potassium arsenide K3As7 (R3, no. 146) by r2SCAN => volumetric mass density 2.97 g cm⁻³, E_coh 2.65 eV atom⁻¹
nickel manganese aluminum oxide NiMnAl2O6 (R3, no. 146) by r²SCAN+U => maximum local magnetic moment 2.58 μB, energy advantage of parallel spin alignment over the best alternative arrangement -43 meV per magnetic atom
tungsten rhenium boride WReB (Fmmm, no. 69) by r2SCAN => volumetric mass density 17.78 g cm⁻³, E_coh 7.48 eV atom⁻¹, total DOS at the Fermi energy 0.555 per eV per atom
Sr-Pb compound SrPb3 (R-3m, no. 166) by r2SCAN => volume per atom 32 Å³ per atom; vs measured: SrPb3 (P4/mmm): volume = 30.84 Å³/atom (diffraction)
CaSiF6 (Fm-3m, no. 225) by r²SCAN0 => net spin moment 0.0 Bohr magnetons per atom
copper magnesium sulfide Cu2MgS2 (P-3m1, no. 164) by AFQMC on cohesion (against r²SCAN+rVV10) => change in cohesive energy on going from DFT to auxiliary-field QMC -0.29 eV atom⁻¹
Cs2H17 (Pmm2) by r2SCAN => E_form 0.0 eV atom⁻¹
Rb-Au compound RbAu (Pm-3m, no. 221) by PBE => E_form -0.3 eV atom⁻¹
Lu6FeTl2 (P-62m) by r2SCAN => E_form -0.2 eV atom⁻¹
Sr-Ni-Zn compound Sr6NiZn3 (Immm, no. 71) by r2SCAN => volume per atom 34 Å³ per atom
cubic VPbO3 (Pm-3m, no. 221) by PBE => shear modulus G 81 GPa, modulus of elasticity 212 GPa
tusionite (MnSnB2O6) by PBE => volumetric mass density 4.64 g cm⁻³, E_compound − E_competing phases -2 meV per atom, E_coh 5.80 eV atom⁻¹; vs measured: density = 4.81 g/cm³ (tusionite)
scandium nickel antimonide ScNiSb (Pnma, no. 62) by PBE => E_form -0.8 eV atom⁻¹
NiV2S4 (C2/m) by PBE => net spin moment 0.0 Bohr magnetons per atom
Co3SnGeS2 (R-3m) by r2SCAN => volumetric mass density 7.11 g cm⁻³, E_coh 4.11 eV atom⁻¹, total DOS at the Fermi energy 0.22 per eV per atom
NaNb3O8 (Pm-3m) by r2SCAN => E_form -2.5 eV atom⁻¹